formula; symmetry; case; theory; cell volume per atom [Å^3/atom]; measured
silver monochloride; P63mc; -; MACE-MPA-0+D3(BJ) (machine-learned potential); 26.7; AgCl (Fm-3m): volume 21.33 Å³/atom (diffraction)
Li6MgCl8; Fm-3m; -; DFT (LDA); 16.5; -
auricupride (AuCu3); -; -; DFT-r2SCAN; 13.1; volume 13.08 Å³/atom (diffraction)
w-boron nitride; -; -3% uniaxial deformation along [0001]; non-SCC DFTB (tight binding); 6.2; unstrained BN (F-43m): volume 5.91 Å³/atom (diffraction)
GaB2Sb2P; Amm2; -; rVV10; 20.9; -
beta-quartz germanium(IV) oxide; -; -; DFT-PBEsol; 16.4; GeO2 (P42/mnm): volume 9.22 Å³/atom (diffraction)
Heusler LiIrGa2; -; -; DFT-r2SCAN; 13.7; volume 13.53 Å³/atom (diffraction)
SbFeO3; R3c; -; DFT-PBEsol; 12.2; -